Calculated properties

Compound  Space group  System  Method  Result  observed
ReSSe  F-43m, no. 216  -  r²SCAN  hole mass (harmonic mean over directions) 0.536 m_e; highest zone-centre vibration of the computed cell 473.5 cm⁻¹  -
CaBr2Cl2  P-1, no. 2  -  optB88-vdW  energy of formation -1.68 eV/atom  -
Cu2Co2PtNi  P4/mmm, no. 123  -  SevenNet-l3i5 (machine-learned potential)  volume 12.2 Å³/atom  -
SiGeO4  P1  at 2 GPa  r²SCAN  calculated smallest direct gap 5.265 eV  -
monoclinic aluminum orthoniobate  C2/m, no. 12  -  DFT-LDA  volume 11.4 Å³/atom  -
Hf2SnS6  P-3m1, no. 164  -  HSE06+D3  lattice constant a 3.626 Å; lattice constant c 18.13 Å; density 5.373 g/cm³; mean distance to the nearest neighbour 2.540 Å; shortest distance from S to its first shell of neighbours 2.534 Å; longest distance from S to its first shell of neighbours 2.551 Å  -
BaSrSi  F-43m, no. 216  -  PET-OMAD-S (machine-learned potential)  volume 38.2 Å³/atom  -
FeSi-type AuBe  -  -  SG4  volume 12.6 Å³/atom  volume = 12.71 Å³/atom (diffraction)
In3AlO6  P-6m2, no. 187  under uniaxial strain of -0.8% in the [11-20] direction  r²SCAN  volume 12.2 Å³/atom  -
rock-salt ZnO  Fm-3m  -1% uniaxial strain along [001]  HSE06+BSE  refractive index at 589 nm with excitons 2.239  unstrained ZnO (wurtzite, P63mc): refractive index = 2.029 (one of two listed values)
PNO  P-4, no. 81  -  GGA-PBEsol  volume 12.7 Å³/atom  -
Sc3Co2Pd  P4/mmm  -  r2SCAN+rVV10  net moment 0.15 μB/atom  -
Mg2La2Pd  I4/mmm, no. 139  under biaxial strain of +1.5% in the (001) plane  HSEsol  lowest optical phonon at the zone centre (negative if imaginary) 51.37 cm⁻¹  -
Cd2Hg2ZnS5  I-4m2, no. 119  -  r²SCAN  lowest optical phonon at the zone centre (negative if imaginary) 24.34 cm⁻¹  -
RbMgSbI6  P312, no. 149  -  PET-OMAD-S (machine-learned potential)  lowest optical phonon at the zone centre (negative if imaginary) 21.84 cm⁻¹  -
In4Se3S  Cm  -  BEEF-vdW  volume 32.1 Å³/atom  -